DFT results

crystal	space group	system	functional	remark	result	expt.
CrPd2Ag	P4/mmm	at 4 GPa	r²SCAN	-	volume 15.0 Å³/atom	-
C5H9NO6S	P-1	+1.5% uniaxial strain along [001]	HSE06+D3	-	longest H–X distance (X = first-shell neighbor) 1.339 Å; average Poisson strain -0.265 %	-
LaSeO	Cmce	on the lattice of LaSO	AM05	-	calculated smallest direct gap 1.444 eV	-
alpha-MgCl2	R-3m	-	rev-vdW-DF2	-	theoretical density 2.383 g/cm^3; mean nearest-neighbour distance 2.506 Å; lattice parameter along the a axis 3.630 Å; c lattice constant 17.43 Å; average distance from the Mg site to its 6 nearest neighbors 2.506 Å	density 2.333 g/cm³ (hexagonal, calculated from X-ray cell), a = 3.632, c = 17.795 Å
Sr2HfTiSe6	P4mm	at 1 GPa	HSE	-	calculated E<sub>g</sub> 0.00 eV	-
HfMoNb	I4mm	-	PET-OMAD-S (machine-learned potential)	-	volume 17.8 Å³/atom	-
MgCd3Zn2Se6	P3m1	-	r²SCAN	without LO-TO splitting	highest Γ-point phonon frequency 314 cm⁻¹	-
orthorhombic GeSiC	Ima2	P = 6 GPa	r²SCAN	-	DOS within ~0.2 eV of E<sub>F</sub> 0.334 states/eV per atom	-
orthorhombic Cu<sub>2</sub>GeSTe<sub>2</sub>	Imm2	sheared by +2.25% between the [100] and [010] axes	PET-OMat-S (machine-learned potential)	-	E(ε) − E(0) 0.682 meV atom⁻¹; shear stress 0.370 GPa	-
monoclinic Ba<sub>5</sub>YC<sub>6</sub>	C2/m	-	MACE-MPA-0 (machine-learned potential)	-	min. optical phonon freq. at Γ (imag. as negative) 40.33 cm⁻¹	-
cubic ScCo<sub>2</sub>Sn	Fm-3m	-	PBEsol+DMFT	-	maximum dynamically screened moment of a d shell in the paramagnetic state 0.465 μ_B; largest instantaneous d-shell magnetic moment 1.421 μ_B; quasiparticle mass renormalization 1.970	-
tetragonal Ba<sub>2</sub>Ni<sub>4</sub>Sn<sub>3</sub>Bi	P-4m2	-	PET-OMat-S (machine-learned potential)	without LO-TO splitting	highest Γ-point phonon frequency 176 cm⁻¹	-
trigonal C<sub>6</sub>H<sub>10</sub>O<sub>3</sub>	P3<sub>2</sub>	P = 4 GPa	rVV10	-	volume 7.1 Å³/atom	C6H10O3 (P32) at ambient pressure: volume 8.81 Å³/atom (180 K, diffraction)
Sc2NiAl3	R-3m	-	HSE	-	volume 16.7 Å³/atom	-
rhombohedral Ag<sub>3</sub>Ni<sub>3</sub>Al	R3m	-	EAM (force field)	without LO-TO splitting	highest Γ-point phonon frequency 288 cm⁻¹	-
rhombohedral Sr<sub>2</sub>LiO<sub>2</sub>I	R-3m	-	HSE	-	calculated smallest direct gap 3.375 eV	-